Computed values

Calculations on Cr2Mn3Al (P4/mmm) (-1.5% biaxial strain in the (001) plane) with r2SCAN meta-GGA (remark: without LO-TO splitting) yield a maximum zone-center phonon frequency (no LO-TO splitting) of 389 cm⁻¹.

Calculations on orthorhombic AuSrBa2 (No. 38) with DFT (PBEsol) (remark: without LO-TO splitting) yield a maximum zone-center phonon frequency (no LO-TO splitting) of 97 cm⁻¹.

Calculations on monoclinic distrontium stannate (Sr2SnO4) (No. 11) (at 4 GPa) with DFT (PBEsol) (remark: without LO-TO splitting) yield a maximum zone-center phonon frequency (no LO-TO splitting) of 714 cm⁻¹.

With DFT (PBEsol), we obtain for Ga2PSb (Cm) (remark: without LO-TO splitting) a maximum zone-center phonon frequency (no LO-TO splitting) of 352 cm⁻¹.

Calculations on tetragonal AuPtTi (No. 129) with DFT (PBEsol) (remark: without LO-TO splitting) yield a maximum zone-center phonon frequency (no LO-TO splitting) of 267 cm⁻¹.

Calculations on B5Bi2As2Sb (R3m) with DFT (PBEsol) (remark: without LO-TO splitting) yield a maximum zone-center phonon frequency (no LO-TO splitting) of 666 cm⁻¹.

Calculations on Pt7Sb (Fm-3m) with HSE06 hybrid DFT (remark: without LO-TO splitting) yield a maximum zone-center phonon frequency (no LO-TO splitting) of 186 cm⁻¹.

With DFT (PBEsol), we obtain for rhombohedral Sn3PO4F3 (No. 146) (remark: without LO-TO splitting) a maximum zone-center phonon frequency (no LO-TO splitting) of 1025 cm⁻¹. Experiment gives it a highest zone-centre phonon of 1058 cm⁻¹ (powder, FTIR absorption in KBr).

With GFN1-xTB (tight binding), we obtain for cubic titanium disulphide (+6.75% shear strain between [110] and [001]) (remark: without LO-TO splitting) a maximum zone-center phonon frequency (no LO-TO splitting) of 348 cm⁻¹.

With HSE06 hybrid DFT, we obtain for zinc-blende MgSe (F-43m) (+2.25% biaxial strain in the (111) plane) (remark: without LO-TO splitting) a maximum zone-center phonon frequency (no LO-TO splitting) of 264 cm⁻¹.

Calculations on K2Li4BiSb (Pmm2) with HSE06 hybrid DFT (remark: without LO-TO splitting) yield a maximum zone-center phonon frequency (no LO-TO splitting) of 393 cm⁻¹.

Calculations on tetragonal SnZn5Si (No. 123) with SevenNet-0 (machine-learned potential) (remark: without LO-TO splitting) yield a maximum zone-center phonon frequency (no LO-TO splitting) of 214 cm⁻¹.

With MACE-MPA-0 (machine-learned potential), we obtain for orthorhombic TlRb2NO4 (No. 44) (remark: without LO-TO splitting) a maximum zone-center phonon frequency (no LO-TO splitting) of 870 cm⁻¹.

With r2SCAN meta-GGA, we obtain for orthorhombic RhIr2Ta3Zr6 (No. 65) (+2.25% biaxial strain in the (100) plane) (remark: without LO-TO splitting) a maximum zone-center phonon frequency (no LO-TO splitting) of 207 cm⁻¹.

With r2SCAN meta-GGA, we obtain for Pb3SnS4 (R-3m) (+2.4% biaxial strain in the (0001) plane) (remark: without LO-TO splitting) a maximum zone-center phonon frequency (no LO-TO splitting) of 228 cm⁻¹.

Calculations on orthorhombic germanium(IV) oxide (GeO2) (No. 72) with r²SCAN+D3(BJ) (remark: without LO-TO splitting) yield a maximum zone-center phonon frequency (no LO-TO splitting) of 1059 cm⁻¹. When GeO2 (rutile, P42/mnm) is measured, the highest zone-centre phonon is 870 cm⁻¹ (single crystal, B2g, Raman).

Calculations on rock-salt tantalum(IV) carbide (+3% uniaxial strain along [111], other dimensions held) with DFT-LDA (remark: without LO-TO splitting) yield a maximum zone-center phonon frequency (no LO-TO splitting) of 541 cm⁻¹.

Calculations on cubic manganic fluoride (MnF3) (No. 221) with optB88-vdW (remark: without LO-TO splitting) yield a maximum zone-center phonon frequency (no LO-TO splitting) of 537 cm⁻¹.

With PET-OMat-S (machine-learned potential), we obtain for tetragonal ZnAgCaSi2 (No. 119) (+3% biaxial strain in the (001) plane, other dimensions held) (remark: without LO-TO splitting) a maximum zone-center phonon frequency (no LO-TO splitting) of 414 cm⁻¹.

With MACE-MPA-0 (machine-learned potential), we obtain for monoclinic CoIrSi2 (No. 4) (remark: without LO-TO splitting) a maximum zone-center phonon frequency (no LO-TO splitting) of 409 cm⁻¹.

With DFT-LDA, we obtain for tetragonal HgNaPS4 (No. 82) (remark: without LO-TO splitting) a maximum zone-center phonon frequency (no LO-TO splitting) of 550 cm⁻¹.

With DFT (PBEsol), we obtain for monoclinic ScSbO4 (No. 13) (remark: without LO-TO splitting) a maximum zone-center phonon frequency (no LO-TO splitting) of 736 cm⁻¹.

With r2SCAN meta-GGA, we obtain for rhombohedral SnHfZn2O6 (No. 146) (remark: without LO-TO splitting) a maximum zone-center phonon frequency (no LO-TO splitting) of 660 cm⁻¹.

Calculations on YCd2AsO6 (R3) (on the lattice of YCd2SbO6) with r2SCAN meta-GGA (remark: without LO-TO splitting) yield a maximum zone-center phonon frequency (no LO-TO splitting) of 652 cm⁻¹.

With r2SCAN meta-GGA, we obtain for tetragonal GaCu2BS4 (No. 82) (+4.5% uniaxial strain along [100]) (remark: without LO-TO splitting) a maximum zone-center phonon frequency (no LO-TO splitting) of 597 cm⁻¹.

With r2SCAN meta-GGA, we obtain for tetragonal Cu2SiO4 (No. 122) (remark: doubtful; without LO-TO splitting) a maximum zone-center phonon frequency (no LO-TO splitting) of 896 cm⁻¹.

Calculations on tetragonal ordered Mg0.5Cd0.25Zn0.25Te (No. 115) with r2SCAN meta-GGA (remark: without LO-TO splitting) yield a maximum zone-center phonon frequency (no LO-TO splitting) of 290 cm⁻¹.

With DFT-LDA, we obtain for orthorhombic Sn2PbS2Se (No. 36) (remark: without LO-TO splitting) a maximum zone-center phonon frequency (no LO-TO splitting) of 192 cm⁻¹.

With SevenNet-l3i5+D3(BJ) (machine-learned potential), we obtain for BeZnGe2As4 (I-4) (+1% uniaxial strain along [110], other dimensions held) (remark: without LO-TO splitting) a maximum zone-center phonon frequency (no LO-TO splitting) of 506 cm⁻¹.

Calculations on tetragonal K5PS (No. 123) with SevenNet-l3i5 (machine-learned potential) (remark: without LO-TO splitting) yield a maximum zone-center phonon frequency (no LO-TO splitting) of 170 cm⁻¹.

Calculations on AgGa2Ge5 (Fmmm) with DFT (PBEsol) (remark: without LO-TO splitting) yield a maximum zone-center phonon frequency (no LO-TO splitting) of 149 cm⁻¹.

With HSE06+D3(BJ), we obtain for triclinic AsPO2F6 (No. 2) (remark: without LO-TO splitting) a maximum zone-center phonon frequency (no LO-TO splitting) of 1232 cm⁻¹.